Calculated properties

compound & symmetry & case & method & computed band gap [eV] & expt. \\
\hline
CdZnS$_2$ & P$\bar{4}$m2 & -1% biaxial strain in the (110) plane & GW (G0W0 from PBE) & 2.2 & - \\
zirconium titanate (ZrTiO$_4$) & P$\bar{4}$m2 & at 6 GPa & DFT-HSE06 & 3.9 & ZrTiO4 (alloy, Pbcn) at ambient pressure: band gap = 3.65 eV (diffuse reflectance at room temperature) \\